Au₇Sn (Fm3̄m, #225), on the lattice of Pt7Sn by LDA (VWN) → electronic density of states near the Fermi level (within about 0.2 eV) 0.292 states/eV per atom
BiAlO3 (Amm2) by SevenNet-l3i5+D3(BJ) (machine-learned potential) → formation energy from the elements -2.19 eV atom⁻¹
Co₃InMn₂ (Cmmm, #65) by r2SCAN meta-GGA (remark: without LO-TO splitting) → ω_max(Γ) 295 1/cm
H₄KNaRb₂ (Cmmm, #65) by GGA-PBEsol → Debye characteristic temperature from elastic data 239.2 K
La6Zn4AlGa (I4/mmm) by optB86b-vdW → electronic density of states near the Fermi level (within about 0.4 eV) 0.935 states/eV per atom
Ru₃V₂Zn (P4/mmm, #123) by GGA-PBEsol → electronic density of states near the Fermi level (within about 0.2 eV) 0.642 states/eV per atom, shear modulus (VRH average) 112.2 GPa, Young's modulus (Voigt–Reuss–Hill average) 292.2 GPa, elastic stiffness constant C11 400.3 GPa, elastic stiffness constant C12 197.8 GPa, elastic stiffness constant C13 167.7 GPa
C₂Ge₂SnTi₃ (Pmm2, #25) by SOGGA → formation energy from the elements 0.21 eV atom⁻¹
PdAuCu (I4mm) by EAM (force field) (remark: doubtful: it relaxed to a cell whose proportions differ from the given one's by over 8%) → bulk modulus 152 GPa
Au₂KRbSSe (Amm2, #38) by HSE06 hybrid DFT (remark: doubtful: it includes the strain energy of another functional's geometry) → ΔH_mix relative to RbKAu₂S₂ (Amm2) and RbKAu₂Se₂ (Amm2) 5.218 meV per atom
In₂Pt₂Sn (P3̄m1, #164) by GGA-PBEsol → volume per atom 20.2 Å³/atom
BaCu₄La (P6/mmm, #191) by SG4 → volume per atom 21.7 Å³/atom
BGa₄P₄Sb (R3m, #160), at 12 GPa by rev-vdW-DF2 → calculated band gap 0.00 eV
Fe₆SbSi (P4/mmm, #123) by r2SCAN meta-GGA (remark: doubtful: it relaxed to a cell whose proportions differ from the given one's by over 8%) → aggregate shear-wave velocity V_S 2.118 km/s, Debye characteristic temperature from elastic data 305.5 K
AlCu₂Nb (P4mm, #99) by MACE-MPA-0 (machine-learned potential) → bulk modulus 154 GPa
B₂CoMo₂ (Immm, #71), +0.5% biaxial strain in the (001) plane by HISS → electronic density of states near the Fermi level (within about 0.2 eV) 0.381 states/eV per atom, strain-induced change in total energy 1.093 meV per atom, average in-plane stress (σ_xx + σ_yy)/2 (tensile > 0) 3.598 GPa
As₃CuGe₂ (Cm, #8) by r2SCAN meta-GGA → volume per atom 22.0 Å³/atom
C₃HfN₃Nb₅ (P3m1, #156) by MACE-MPA-0 (machine-learned potential) (remark: without LO-TO splitting) → ω_max(Γ) 667 1/cm
orthorhombic perovskite LaO₃Y, +1.2% biaxial strain in the (001) plane by GW (G0W0@PBEsol) → calculated min. direct gap 7.398 eV
N₃NbVZr (P3̄m1, #164) by r²SCAN+rVV10 → electronic density of states near the Fermi level (within about 0.4 eV) 0.376 states/eV per atom
ordered In₀.₇₅Al₀.₂₅As (Pm, #6) by r²SCAN+SOC → volume per atom 26.9 Å³/atom
ZrTaPt (P4/nmm) by AM05 → volume per atom 18.5 Å³/atom
Al₃As₄B₃Sb₂ (P3m1, #156) by SG4 → bulk modulus 83 GPa
VRh (P2/m), +2% biaxial strain in the (001) plane by DFT-LDA → volume per atom 13.3 Å³/atom; vs expt.: unstrained VRh (P4/mmm): volume = 13.58 Å³/atom (diffraction)
BiInNa₂Se₄ (P2/m, #10) by DFT-LDA → volume per atom 24.4 Å³/atom
TaNiSi (F-43m), +1% biaxial strain in the (001) plane by WC → calculated band gap 0.00 eV
Ru₃Si₄W (R3, #146), +2.25% shear strain between [11-20] and [1-100] by r2SCAN meta-GGA → electronic density of states near the Fermi level (within about 0.2 eV) 0.534 states/eV per atom, strain-induced change in total energy 2.616 meV per atom, shear stress τ 2.754 GPa
Ga4CO4 (I-4), +0.5% uniaxial strain along [110] by r2SCAN meta-GGA → calculated min. direct gap 2.583 eV
CrNTi₂ (R3̄m, #166) by GGA-PBEsol → lowest zone-center optical phonon frequency (negative if imaginary) 89.08 1/cm
ordered PbSi₀.₅Ge₁.₅ (Cm, #8), on the lattice of Sn2SiGe3 by PET-MAD-S 1.6 (machine-learned potential) (remark: without LO-TO splitting) → ω_max(Γ) 400 1/cm
BeLiO₄V (I4̄, #82) by DFT-LDA → CBM effective mass 3.67 m₀
O₄TaY (P4/nbm, #125) by HSE06 hybrid DFT → calculated band gap 5.93 eV; vs expt.: O4TaY (phase not stated): optical gap = 5.1 eV (undoped, absorption and luminescence spectra)
Al₃Pd (P2₁/m, #11) by PET-MAD-S 1.6 (machine-learned potential) → volume per atom 15.1 Å³/atom